First-principles data

Within r2SCAN+U, beta-Mn$_2$GeO$_4$ is found to have a shear modulus of 62.7 GPa, a Young's modulus of 166 GPa, a Poisson ratio of 0.32, a density of 5.11 g/cm³, a hydrostatic bulk modulus of 157 GPa and a universal anisotropy index of 0.09. In experiments on it, the density is 5.13 g/cm³ (β, modified spinel, X-ray density, quenched from high pressure, X-ray diffraction). In experiments on Mn2GeO4 (olivine, Pnma), the bulk modulus is 123 GPa (powder, 300 K, high-pressure synchrotron x-ray diffraction).

CaPt3Al2 in P6/mmm was studied in r2SCAN, where its shear modulus equals 81.2 GPa, its Young's modulus equals 206 GPa, its Poisson ratio equals 0.27, its density equals 10.7 g/cm³, its hydrostatic bulk modulus equals 146 GPa and its universal anisotropy index equals 0.10.